Calculations on ilmenite-type MgGeO$_{3}$ with evGW0 yield a calculated band-gap energy of 7.31 eV. Measurements on MgGeO3 (Pbca) find an optical gap of 5.68 eV (polycrystal, 295 K, diffuse reflectance). With r²SCANh, we obtain for Ag15ZnSiP15N32 (space group P1) a calculated band-gap energy of 3.03 eV. With HSE, we obtain for CdGaSbS (space group R3m, no. 160) a calculated band-gap energy of 0.91 eV. With PBE0, we obtain for Ba$_{2}$GaTaO$_{6}$ (space group Fm$\bar{3}$m, no. 225) a calculated band-gap energy of 6.34 eV. With HSE, we obtain for Hf(BH$_{4}$)$_{2}$F$_{2}$ (space group I$\bar{4}$, no. 82) a calculated band-gap energy of 4.43 eV. Calculations on SrBi$_{2}$O$_{4}$ (space group C2/m, no. 12) with HSE yield a calculated band-gap energy of 3.73 eV. Calculations on LiSrCdInSe4 (space group I-4) with DD-RSH-CAM with spin-orbit coupling yield a calculated band-gap energy of 2.89 eV. Calculations on LiCuTe (space group F$\bar{4}$3m, no. 216) with an optimally tuned hybrid with spin-orbit coupling yield a calculated band-gap energy of 2.22 eV. With r²SCAN+U, we obtain for LiVO$_{3}$ (space group C2/c, no. 15) a calculated band-gap energy of 3.43 eV. Experiment gives it a band gap of 3.1 eV (powder, 295 K, diffuse reflectance). Calculations on Ni$_{3}$Ga$_{2}$Si$_{4}$ (space group Immm, no. 71) with r²SCAN yield a calculated band-gap energy of 0.00 eV. With GW (G0W0@r²SCAN), we obtain for Cs$_{2}$PdGeO$_{4}$ (space group P4$_{2}$/m, no. 84) (start: r²SCAN) a calculated band-gap energy of 2.28 eV. Calculations on Pr$_{3}$NiCl$_{3}$ (space group I4$_{1}$32, no. 214) with HSE (remark: 4f levels left out) yield a calculated band-gap energy of 0.00 eV.